Calculated properties

r2SCAN+rVV10 gives Tl2PS3 [#2] a compression modulus of 19 GPa.

r2SCAN predicts that V3Be [Pm-3n] has a compression modulus of 159 GPa.

r2SCAN gives MoMnB2 [#109] (NSP calculation) a compression modulus of 317 GPa.

r2SCAN gives Rh2VGa [#225] a compression modulus of 211 GPa.

r2SCAN gives CuGeTeO6 [Pc] a compression modulus of 199 GPa.

r2SCAN gives Al3BC3 [#194] a compression modulus of 159 GPa. Measurements on Al3BC3 (phase not stated) find a bulk modulus of 123 GPa (ceramic).

r2SCAN predicts that NaZrS2 [#166] has a compression modulus of 65 GPa.

r2SCAN gives cubic K2SnBr6 a compression modulus of 14 GPa. When K2SnBr6 (phase not stated) is measured, the bulk modulus is 12.5 GPa.

r2SCAN+U predicts that Al5CrO6(OH)6 [#6] has a compression modulus of 174 GPa.

r2SCAN predicts that Mg3CuAu2In3 [#189] has a compression modulus of 78 GPa.

PBE gives ErCo2B2 [#70] a compression modulus of 179 GPa.

r2SCAN gives Pd5HgP [#123] a compression modulus of 164 GPa.

r2SCAN predicts that LiGdAl2 [Fm-3m] has a compression modulus of 49 GPa.

r2SCAN+rVV10 predicts that K2HfF6 [#225] has a compression modulus of 21 GPa.

r2SCAN+rVV10 gives HgSnSe2 [R-3m] a compression modulus of 27 GPa.

r2SCAN gives EuIrGe [#109] a compression modulus of 101 GPa.

r2SCAN+rVV10 predicts that NbO2Cl [#62] has a compression modulus of 36 GPa.

r2SCAN gives LuZn3 [#62] a compression modulus of 88 GPa.

PBE predicts that c-Zr3N4 has a compression modulus of 190 GPa. Measurements on it find a bulk modulus of 219 GPa (cubic (c-Zr3N4)).

r2SCAN+rVV10 predicts that Ce3TiBi5 [#193] has a compression modulus of 60 GPa.

r2SCAN gives NbNiB [#62] a compression modulus of 271 GPa.

r2SCAN gives Ir3Si [I4/mcm] a compression modulus of 321 GPa.

PBE predicts that LaWN3 [#167] (NSP calculation) has a compression modulus of 229 GPa.

r2SCAN predicts that K2NaInF6 [#225] has a compression modulus of 47 GPa.

r2SCAN gives ZrNiGa [#194] a compression modulus of 143 GPa.

r2SCAN predicts that B2 AuZn [Pm-3m] has a compression modulus of 136 GPa. Experimentally, it has a bulk modulus of 122 GPa (neutron scattering in a pressure cell).

r2SCAN gives Sc2Co [#140] a compression modulus of 72 GPa.

r2SCAN gives C3N4 [#220] (NSP calculation) a compression modulus of 461 GPa. Experiment gives C3N4 (I-42m) a bulk modulus of 383 GPa (single crystal, single-crystal XRD on decompression).

PBE gives La3Mg3Ag2Zn [P-62m] a compression modulus of 45 GPa.

r2SCAN predicts that MgCuBe [#63] has a compression modulus of 98 GPa.

r2SCAN predicts that CrRuOs [#40] has a compression modulus of 253 GPa.

PBE predicts that Ruddlesden-Popper Sr3Mn2O7 (NSP calculation) has a compression modulus of 148 GPa.